DFT results

Task: estimate the TM result for CuNb<sub>2</sub>O<sub>6</sub> (copper(II) niobate) in P-1 (remark: not the ground state; doubtful).
Answer: calculated widest gap near the Fermi level 1.079 eV
As measured, CuNb2O6 (phase not stated) has a band gap of 1.9 eV.

Q: What does optB88-vdW give for hafnium at the antimony position in In3 S6 Sb1 in P2<sub>1</sub>/m (1 out of 4)?
A: The calculated widest gap near the Fermi level is 0.877 eV and the calculated gap between filled and empty levels is 0.000 eV.

Task: estimate the SCAN0 result for palladium at the indium position in hexagonal yttrium indate in P6<sub>3</sub>cm (1 out of 6).
Answer: calculated widest gap near the Fermi level 3.438 eV, calculated gap between filled and empty levels 3.438 eV, net spin moment of the cell 1 μB and largest spin moment on one atom 0.732 μB
When undoped YInO3 (P63cm) is measured, the band gap is 3.8 eV (powder, diffuse reflectance edge).

Q: What does GW (G0W0 from r²SCAN) give for Sr<sub>2</sub>AlNbO<sub>6</sub> (strontium aluminum niobate) in Fm-3m?
A: The calculated widest gap near the Fermi level is 4.915 eV and the calculated gap between filled and empty levels is 4.915 eV.